Simulation summary

formula & space group & case & observed & method & result \\
\hline
Be2GeSiN4 & Pc & - & - & HSE06 & computed min. direct gap 6.09 eV; computed SOC-corrected band gap 6.05 eV \\
trirutile zinc antimonate & - & - & - & r²SCAN & heat of formation -1.59 eV/atom \\
D022 titanium trialuminide & I4/mmm, tetragonal & (112) face & - & r²SCAN & adsorption energy of CO calculated with the r²SCAN functional -1.606 eV \\
zinc silicate & Pbca, orthorhombic & copper substituting for silicon & - & r²SCAN, against HSE06's band edges & donor ionization energy ΔED from the conduction band edge 3.70 eV; acceptor level above the VBM 2.07 eV; energy separation between the deepest defect level and the nearest band edge 2.07 eV \\
kagome-staircase nickel orthovanadate & - & - & - & r²SCAN+U, with faces that a learned potential relaxed and DFT didn't & 5 nm particle formation energy from slabs optimized with a machine learning potential rather than DFT -1.796 eV/atom \\
LiLa2Se3 & P-3m1, trigonal & - & - & r²SCAN+rVV10 & contribution of {0001} to the surface area of the equilibrium crystal shape (ECS) 28.3 % \\
Hf3In4 & P4/mbm & - & - & r²SCAN & modulus of rigidity (G) 41 GPa; Young's modulus E 107 GPa \\
zinc-blende beryllium telluride & - & - & bulk modulus = 66.8 GPa (zinc blende (B3), powder, 300 K) & AFQMC on the volume (with the RPA's size correction) & AFQMC atomic volume 22.29 Å^3/atom; relative AFQMC correction to the equilibrium volume -2.0 %; B0 (AFQMC) 61 GPa \\